Calculated properties

LDA+SOC gives trigonal GaGe2SbTe5 (P3m1) ((0001) biaxial strain, ε_∥ = +1.5%, ε_⊥ = 0) a calculated bandgap of 0.0 eV.
r2SCAN predicts that an isolated sheet of Br3Cl3Ti2 (remark: doubtful) has a conduction band minimum below the vacuum level of 5.2 eV.
PBE+D3(BJ) gives rhombohedral N2SiZn (R3m) an average volume per atom of 11 A^3/atom.
r2SCAN gives tetragonal Cl4CuHg (P-4m2) a calculated bandgap of 0.0 eV.
r²SCAN+D3(BJ) predicts that 2H ε-GaSe has a calculated bandgap of 1.5 eV. As measured, GaSe (P-6m2) has a band gap of 1.94 eV (band-edge photoluminescence peak).
PBE gives orthorhombic Co2RhRu (Cmmm) a total magnetic moment per atom of 0.5 Bohr magnetons per atom.
PBE0 gives Hf4SSe6Te (Pm) (+2.4% biaxial strain in the (001) plane) a calculated bandgap of 1.3 eV.
HSEsol gives cubic CuS4V2 (Fd-3m) (at 4.5 gigapascals) a total magnetic moment per atom of 0.4 Bohr magnetons per atom.
r2SCAN gives trigonal Ge5Sn3 (P3m1) a DOS within ~0.2 eV of E_F of 0.043 states/eV per atom.
PBE predicts that tetragonal AlIn2N4Sc (I-42m) has a density ρ of 5.257 g/cm³, an average nearest-neighbor distance of 2.013 Å, an a-axis lattice constant of 4.876 Å, a c-axis lattice parameter of 9.501 Å and a mean distance between the scandium site and the 4 closest atoms of 2.117 Å.
PBE+D3(BJ) predicts that tetragonal BiLuOS2 (P4/nmm) (lattice parameters set to LaOBiS2 values) has a lowest zone-centre optic mode frequency (negative when imaginary) of -60.54 cm^-1.
rSCAN predicts that monoclinic GeN4SiSn (Pm) ((100) in-plane biaxial strain of +4.5%) has an orientationally averaged effective hole mass (harmonic average) of 1.320 m₀.